Simulation summary

At the DFT-LDA level, ScRuCuSn in F-43m, no. 216 shows a mean density of states in a window of roughly ±0.2 eV centred on E_F of 0.700 states/eV per atom and a Fermi velocity averaged over the Fermi surface of 4.180 10⁵ m/s.
According to mTASK, V2CSn in Ama2, no. 40 has a mean density of states in a window of roughly ±0.2 eV centred on E_F of 0.579 states/eV per atom.
According to r2SCAN+rVV10, Pd8TeSe in C2, no. 5 (biaxial ε_∥ = +2%, (001) plane) has a mean density of states in a window of roughly ±0.2 eV centred on E_F of 0.622 states/eV per atom.
At the PBEsol+SOC level, Pd7Cu in Fm-3m, no. 225 shows a mean density of states in a window of roughly ±0.2 eV centred on E_F of 1.603 states/eV per atom.
According to r2SCAN+D3(BJ)-ATM, La2Rh3Cd in R-3m, no. 166 (fixed La2Rh3Zn cell) has a mean density of states in a window of roughly ±0.2 eV centred on E_F of 0.466 states/eV per atom.
According to PBEsol+SOC, NpGa2 in Fd-3m, no. 227 has a mean density of states in a window of roughly ±0.2 eV centred on E_F of 1.772 states/eV per atom, a largest local spin magnetic moment μ_spin of 3.446 Bohr magnetons and a max. abs. orbital moment on a single atom of 2.690 Bohr magnetons. Measurements on NpGa2 (P6/mmm) find an ordered moment of 2.39 μB (for Np, Mössbauer spectroscopy and magnetization).
According to revTPSS, Lu6Ga2N in Fm-3m, no. 225 has a mean density of states in a window of roughly ±0.2 eV centred on E_F of 0.817 states/eV per atom.
According to hybrid DFT (HSE06), AgSe in I4/m, no. 87 (uniaxial [001] strain of -1.2%) has a mean density of states in a window of roughly ±0.2 eV centred on E_F of 0.274 states/eV per atom.
According to DFT (r2SCAN), niobium arsenide in Pnma, no. 62 (fixed MoAs cell) has a mean density of states in a window of roughly ±0.2 eV centred on E_F of 0.353 states/eV per atom.
According to DFT-LDA, ZrTa3Sn2 in Fmm2, no. 42 has a mean density of states in a window of roughly ±0.2 eV centred on E_F of 0.720 states/eV per atom.
At the DFT-LDA level, ScTi3Bi2P2 in P3m1, no. 156 shows a mean density of states in a window of roughly ±0.2 eV centred on E_F of 0.718 states/eV per atom, a G_VRH of 44.14 GPa, an E_VRH of 116.9 GPa, a stiffness matrix element C11 of 140.4 GPa, a stiffness matrix element C12 of 99.99 GPa and a stiffness matrix element C13 of 87.96 GPa.
At the SCAN+rVV10 level, Cu8Pb in I4/mmm, no. 139 (fixed Cu8Ge cell) shows a mean density of states in a window of roughly ±0.2 eV centred on E_F of 0.270 states/eV per atom.
At the PBEsol+SOC level, Co2Mg3 in P-3m1 (on the lattice of Co2In3) shows a mean density of states in a window of roughly ±0.2 eV centred on E_F of 1.280 states/eV per atom, a largest local spin magnetic moment μ_spin of 1.126 Bohr magnetons and a max. abs. orbital moment on a single atom of 0.112 Bohr magnetons.
According to AM05, Li2ScMnSe4 in P2/m, no. 10 has a mean density of states in a window of roughly ±0.2 eV centred on E_F of 0.231 states/eV per atom, a spin polarization near E_F of 99.65 % and a largest local spin magnetic moment μ_spin of 3.818 Bohr magnetons.
According to r2SCAN+SOC, Sr2InBi5 in Cmmm (+4.5% shear strain between [100] and [010]) has a mean density of states in a window of roughly ±0.2 eV centred on E_F of 0.552 states/eV per atom.
According to rSCAN, YNiCu in Pmma, no. 51 has a mean density of states in a window of roughly ±0.2 eV centred on E_F of 0.609 states/eV per atom.
At the DFT (PBEsol) level, NiCuAl2 in P4/mmm, no. 123 (+2% equibiaxial strain in (001), other strain components zero) shows a mean density of states in a window of roughly ±0.2 eV centred on E_F of 0.246 states/eV per atom, a Fermi velocity averaged over the Fermi surface of 8.944 10⁵ m/s and an energy relative to the unstrained structure of 8.507 meV atom⁻¹.
According to DFT (PBEsol), YNiAg in Pmma, no. 51 has a mean density of states in a window of roughly ±0.2 eV centred on E_F of 0.734 states/eV per atom.
At the DFT (PBEsol) level, CrMn2Pt in Fm-3m, no. 225 (remark: doubtful) shows a mean density of states in a window of roughly ±0.2 eV centred on E_F of 1.008 states/eV per atom, a Fermi velocity averaged over the Fermi surface of 2.244 10⁵ m/s, a spin polarization near E_F of 29.40 %, a G_VRH of 54.30 GPa, an E_VRH of 144.6 GPa and a stiffness matrix element C11 of 168.1 GPa.
According to DFT-LDA, SnSi5C2 in Pmm2 (+5.4% shear strain between [010] and [100]) has a mean density of states in a window of roughly ±0.2 eV centred on E_F of 0.301 states/eV per atom.
At the DFT-LDA level, Hf3S5Te in P3m1, no. 156 shows a mean density of states in a window of roughly ±0.2 eV centred on E_F of 0.201 states/eV per atom.
According to hybrid DFT (HSE06), LaZnGa in P63mc has a mean density of states in a window of roughly ±0.2 eV centred on E_F of 0.098 states/eV per atom.
According to DFT (PBEsol), SrMnP in P4/nmm (at 4.5 GPa) has a mean density of states in a window of roughly ±0.2 eV centred on E_F of 0.591 states/eV per atom, a spin polarization near E_F of -30.58 %, a G_VRH of 37.29 GPa, an E_VRH of 93.72 GPa, a stiffness matrix element C11 of 147.5 GPa and a stiffness matrix element C12 of 70.92 GPa.
According to HSE12s, Mg4PdRh in Cmmm has a mean density of states in a window of roughly ±0.2 eV centred on E_F of 0.299 states/eV per atom.
According to SG4, PdNb2Se6 in C2/m, no. 12 (-1.5% equibiaxial strain in (100), other strain components zero) has a mean density of states in a window of roughly ±0.2 eV centred on E_F of 0.232 states/eV per atom.
According to DFT (PBEsol), Cd6LaSc in P4/mmm, no. 123 has a mean density of states in a window of roughly ±0.2 eV centred on E_F of 0.393 states/eV per atom.
At the r2SCAN+SOC level, FeRh2Al3 in P4/mmm, no. 123 shows a mean density of states in a window of roughly ±0.2 eV centred on E_F of 0.357 states/eV per atom.
According to DFT (PBEsol), Ta5Al in Cmmm, no. 65 (uniaxial [010] strain of +2.25%) has a mean density of states in a window of roughly ±0.2 eV centred on E_F of 0.951 states/eV per atom, an energy relative to the unstrained structure of 4.490 meV atom⁻¹ and a uniaxial stress (+ tensile, − compressive) of 3.872 GPa.
At the DFT (r2SCAN) level, Ni6CuAu in P2/m, no. 10 (remark: doubtful: the average over energy may be far from the value at the Fermi level itself, and can even change the other way) shows a mean density of states in a window of roughly ±0.2 eV centred on E_F of 0.895 states/eV per atom.
According to rVV10, HfWSe4 in P2/m, no. 10 has a mean density of states in a window of roughly ±0.2 eV centred on E_F of 0.560 states/eV per atom.
According to DFT (PBEsol), barium hexafluoroiridate(IV) in R-3m, no. 166 (+3% strain along the [11-20] axis, no transverse cell relaxation) has a mean density of states in a window of roughly ±0.2 eV centred on E_F of 0.936 states/eV per atom, a spin polarization near E_F of -97.94 %, a largest local spin magnetic moment μ_spin of 0.689 Bohr magnetons, an energy relative to the unstrained structure of 2.272 meV atom⁻¹ and a uniaxial stress (+ tensile, − compressive) of 1.996 GPa.
According to hybrid DFT (HSE06), HfRh in P4/mmm, no. 123 has a mean density of states in a window of roughly ±0.2 eV centred on E_F of 0.606 states/eV per atom and a Fermi velocity averaged over the Fermi surface of 7.996 10⁵ m/s.